Formula; Symmetry; Case; Functional; Remark; Highest-frequency Γ mode without LO–TO splitting [cm⁻¹]; observed
HfOSi; P4/nmm, No. 129; -; DFT (PBEsol); without LO-TO splitting; 526; -
niobium zirconium carbide (Nb₂ZrC); P6₃/mmc, No. 194; -; DFT (PBEsol); without LO-TO splitting; 635; -
cobalt boride (CoB); Pm-3m, No. 221; -; DFT (PBEsol); without LO-TO splitting; 370; -
hcp Ag; P6₃/mmc, No. 194; -; r2SCAN meta-GGA; without LO-TO splitting; 166; -
CN₃Nb₄; P4/mmm, No. 123; -; DFT (PBEsol); without LO-TO splitting; 618; -
cristobalite-type BO₄P; -; under 1.5 GPa pressure; DFT (PBEsol); without LO-TO splitting; 1095; -
AgTaW2; Cmm2; -; PET-OMat-S (machine-learned potential); without LO-TO splitting; 189; -
Hf2TaC2N; P-3m1; -; SevenNet-l3i5 (machine-learned potential); without LO-TO splitting; 605; -
SrSn2P2; P-3m1; -; DFT (PBEsol); without LO-TO splitting; 252; -
indium gallium nitride (In₂GaN₃); P-3m1, No. 164; +3% biaxial strain in (0001), no Poisson relaxation; DFT (PBEsol); without LO-TO splitting; 505; -
B₂C₂Sc; P4/mbm, No. 127; -; PET-OMAD-S (machine-learned potential); without LO-TO splitting; 1412; -
Ta2VN3; P-6m2; -; DFT (PBEsol); without LO-TO splitting; 644; -
AlP₃Sb₂; I-4m2, No. 119; -; DFT (PBEsol); without LO-TO splitting; 424; -
Hf₂N₂S; P-3m1, No. 164; under 9 GPa pressure; DFT (PBEsol); without LO-TO splitting; 664; -
alpha-B₂Mo; P6/mmm, No. 191; under 4 GPa pressure; PET-MAD-S 1.6 (machine-learned potential); without LO-TO splitting; 863; -
C₂Ca-I; -; under uniaxial strain of +1% in the [110] direction; DFT (PBEsol); without LO-TO splitting; 1862; unstrained C2Ca (I4/mmm): highest zone-centre phonon = 1858 cm⁻¹ (Raman)
BGaP₂; P3m1, No. 156; under 6 GPa pressure; DFT (PBEsol); without LO-TO splitting; 738; -
rocksalt CTa; Fm-3m, No. 225; under 7.5 GPa pressure; PET-OMAD-S (machine-learned potential); without LO-TO splitting; 588; -
wurtzite BP; P63mc; -; PET-OMAD-S (machine-learned potential); without LO-TO splitting; 788; BP (zinc blende, F-43m): highest zone-centre phonon = 794 cm⁻¹ (300 K, Raman scattering)
NiAgCu₂ intermetallic; I4/mmm, No. 139; -; DFT (PBEsol); without LO-TO splitting; 249; -
gallium indium phosphide (GaIn₂P₃); P3m1, No. 156; -; DFT (PBEsol); without LO-TO splitting; 357; -
BInNP; P3m1, No. 156; -; DFT (PBEsol); without LO-TO splitting; 925; -
ordered Mg₀.₂₅Zn₀.₇₅Se; I-42m, No. 121; -; PET-MAD-S 1.6 (machine-learned potential); without LO-TO splitting; 299; -
hexagonal B₂Nb; -; under 4 GPa pressure; PET-OMAD-S (machine-learned potential); without LO-TO splitting; 781; -
ordered AlAs₀.₇₅Sb₀.₂₅; P3m1, No. 156; -; PET-OMAD-S (machine-learned potential); without LO-TO splitting; 358; -
scandium yttrium aluminum nitride (ScYAlN₃); P3m1, No. 156; -; DFT-LDA; without LO-TO splitting; 675; -
half-Heusler LiPZn; -; under 6 GPa pressure; DFT (PBEsol); without LO-TO splitting; 422; LiPZn (F-43m) at ambient pressure: highest zone-centre phonon = 363 cm⁻¹ (Raman scattering)
rocksalt AsSc; -; -; DFT (PBEsol); without LO-TO splitting; 249; -
zinc-blende ZnSe; F-43m; +1.6% biaxial strain in the (001) plane; Stillinger-Weber (force field); without LO-TO splitting; 335; unstrained ZnSe (zinc blende, F-43m): highest zone-centre phonon = 205 cm⁻¹ (powder, 300 K, Raman scattering)
Cr3Si-type CoV₃; -; fixed V₃Rh cell; DFT (PBEsol); without LO-TO splitting; 339; -
Al₂BGaN₄; I-4, No. 82; -; PET-OMat-S (machine-learned potential); without LO-TO splitting; 779; -
Mg₂O₄Si; Fd-3m, No. 227; (001) plane strained biaxially by -0.8%; DFT (PBEsol); without LO-TO splitting; 820; unstrained Mg2O4Si (spinel, Fd-3m): highest zone-centre phonon = 837 cm⁻¹ (powder, micro-Raman)